DFT results

We ran vdW-DF-cx on CoNiSi4 (R-3m) (-2.4% uniaxial strain along [0001]) and found that its density of states within about 0.4 eV of the Fermi level is 0.217 states/eV per atom. In the lab, VSO5 (phase not stated) shows a formation enthalpy of -312.5 kcal/mol, or -1.936 eV/atom (298 K). When α-VSO$_{5}$ (ferromagnetic) is calculated with PBE (remark: doubtful: it includes the strain energy of another functional's geometry), the energy of formation is -1.71 eV/atom. When InGaAlP3 (Cm) is calculated with PBE, the mean electron mass is 0.12 m_e. We ran PBEsol on InAl3N4 (P3m1) and found that its lowest optical phonon at the zone centre (negative if imaginary) is 93.90 cm⁻¹, its mean electronic relative permittivity is 5.382 and its long-wavelength refractive index (mean over directions) is 2.320. We ran PBE+U on BiNi$_{2}$PO$_{6}$ (#63) and found that its net moment is 0.00 μB/atom. When Fe$_{4}$SrBa (#20) is calculated with PBE, the energy of formation is 0.59 eV/atom. When Cu$_{2}$AgSb (#216) (at 6 GPa) is calculated with LDA, the volume is 14.9 Å³/atom. When B2 IrLu (under biaxial strain of +1% in the (001) plane, other dimensions fixed) is calculated with PBEsol, the energy relative to the unstrained cell is 3.580 meV/atom and the mean in-plane stress, positive in tension is 3.526 GPa. When unstrained Ti2O3 (R-3c) is measured, the volume is 10.53 Å³/atom (diffraction). We ran GFN1-xTB (tight binding) on corundum-type dititanium trioxide (+2% (0001) biaxial strain) and found that its volume is 9.6 Å³/atom. We ran MACE-MPA-0 (machine-learned potential) on GaTlY$_{2}$O$_{6}$ (#146) and found that its bulk modulus is 137 GPa. We ran PBE on InAlTe3 (P63/mmc) (at 2 GPa) and found that its change in volume is -4.273 %. When Ga$_{2}$PAs (#31) (under biaxial strain of +2% in the (001) plane, other dimensions fixed) is calculated with PBEsol, the energy relative to the unstrained cell is 8.488 meV/atom and the mean in-plane stress, positive in tension is 3.218 GPa. When SbGaSe$_{2}$Te (#156) is calculated with r2SCAN, the theoretical band gap is 0.00 eV. We ran PBEsol on K2ZrMoO6 (P4/mmm) and found that its density of states within about 0.2 eV of the Fermi level is 0.108 states/eV per atom. We ran r²SCAN+rVV10 on Sb2Se2Te (R3m) and found that its theoretical smallest direct gap is 0.394 eV. We ran PBEsol on TiZrHfN$_{3}$ (#44) (-0.75% [100] uniaxial strain) and found that its density of states within about 0.2 eV of the Fermi level is 0.373 states/eV per atom, its energy relative to the unstrained cell is 0.797 meV/atom and its uniaxial stress, positive in tension is -2.932 GPa.